Simulation summary

DFT-PBEsol gives ZnRhP2 [R3m, no. 160] a formation enthalpy of -0.13 eV/atom.
MACE-MPA-0 (machine-learned potential) gives B2NP [P-4m2, no. 115] (remark: doubtful: it relaxed to a cell whose proportions differ from the given one's by over 8%) a formation enthalpy of -0.31 eV/atom.
PBE+U gives BaCd2V2O8 [R-3, no. 148] a formation enthalpy of -2.33 eV/atom.
RPBE gives ordered Hf0.5Zr0.5O2 [Pc, no. 7] (remark: doubtful: it includes the strain energy of another functional's geometry) a formation enthalpy of -3.25 eV/atom.
DFT-PBEsol predicts that Zr3N2 [R-3m, no. 166] (remark: doubtful: it includes the strain energy of another functional's geometry) has a formation enthalpy of -1.77 eV/atom.
PBEsol+D3 predicts that Bi3As5O12 [P1, no. 1] (remark: doubtful: it includes the strain energy of another functional's geometry) has a formation enthalpy of -1.21 eV/atom.
optB86b-vdW gives Sn5SSe5Te4 [P3m1, no. 156] (remark: doubtful: it includes the strain energy of another functional's geometry) a formation enthalpy of -0.23 eV/atom.
RPBE predicts that Cs2ZrF4I2 [P4/mmm, no. 123] (remark: doubtful: it includes the strain energy of another functional's geometry) has a formation enthalpy of -2.24 eV/atom.
DFT-PBE predicts that W4BTe [I-4m2, no. 119] has a formation enthalpy of 1.21 eV/atom.
revTPSS gives HfSnO4 [P-4m2, no. 115] (remark: doubtful: it includes the strain energy of another functional's geometry) a formation enthalpy of -2.60 eV/atom.
DFT (LDA) predicts that CoRuGeSi [P4mm, no. 99] has a formation enthalpy of -0.25 eV/atom.
PBE+D3 gives TlAlPAs [P3m1, no. 156] a formation enthalpy of -0.14 eV/atom.
PET-OMAD-S (machine-learned potential) predicts that TiMo5 [P2/m] has a formation enthalpy of -0.09 eV/atom.
SevenNet-0 (machine-learned potential) gives InCu2Sb [P-6m2, no. 187] a formation enthalpy of -0.01 eV/atom.
PET-OMAD-S (machine-learned potential) predicts that Li3CaGaTe4 [P-43m] has a formation enthalpy of -0.73 eV/atom.
DFT-PBEsol gives zirconium oxide [C2/m, no. 12] (remark: doubtful: it includes the strain energy of another functional's geometry) a formation enthalpy of -3.46 eV/atom. When ZrO2 (phase not stated) is measured, the formation enthalpy is -1100.6 kJ/mol (298 K).
MACE-MPA-0 (machine-learned potential) gives TiNb [Pmmn, no. 59] a formation enthalpy of 0.10 eV/atom.
PET-OMat-S (machine-learned potential) predicts that ZrMoN2 [P-6m2, no. 187] has a formation enthalpy of -1.01 eV/atom.
MACE-MPA-0 (machine-learned potential) predicts that ScCo4Si [P-6m2] has a formation enthalpy of -0.35 eV/atom.
DFT-PBE predicts that yttrium tantalate [C2/m, no. 12] has a formation enthalpy of -3.23 eV/atom. As measured, YTaO4 (M' monoclinic, P2/c) has a formation enthalpy of -2067 kJ/mol, or -3.571 eV/atom (powder, 298 K, oxide melt solution calorimetry with literature oxide enthalpies).
PBE+D3(BJ) gives bismuth oxytelluride [R-3m, no. 166] a formation enthalpy of -0.69 eV/atom.
PET-OMAD-S (machine-learned potential) gives CdMg3S2Se2 [P3m1] a formation enthalpy of -1.12 eV/atom.
BLYP gives rocksalt zinc(II) oxide [Fm-3m, no. 225] a formation enthalpy of -1.27 eV/atom. As measured, ZnO (P63mc) has a formation enthalpy of -348.28 kJ/mol (298.15 K).
DFT-PBE predicts that Ga3PAsSb [P3m1, no. 156] has a formation enthalpy of -0.25 eV/atom.
DFT (LDA) predicts that Ga2PSb [Cm] has a formation enthalpy of 0.01 eV/atom.
SCAN gives ordered TaTe1.5Se0.5 [P3m1, no. 156] (remark: doubtful: it includes the strain energy of another functional's geometry) a formation enthalpy of -0.42 eV/atom.
DFT (LDA) gives BaCa2Sb2 [P-3m1, no. 164] a formation enthalpy of -1.09 eV/atom.
DFT-PBEsol gives Sc3Ga3WO12 [R3, no. 146] a formation enthalpy of -2.63 eV/atom.
PW91 predicts that SnSiO4 [Cmmm] has a formation enthalpy of -2.01 eV/atom.
DFT-r2SCAN predicts that ordered WS1.5Se0.5 [P3m1, no. 156] (remark: doubtful: it includes the strain energy of another functional's geometry) has a formation enthalpy of -0.80 eV/atom.
PET-OMAD-S (machine-learned potential) gives Ga3AlN3P [P3m1, no. 156] a formation enthalpy of -0.47 eV/atom.
DFT-PBEsol gives Sn2ZnTe3 [P-3m1, no. 164] a formation enthalpy of -0.23 eV/atom.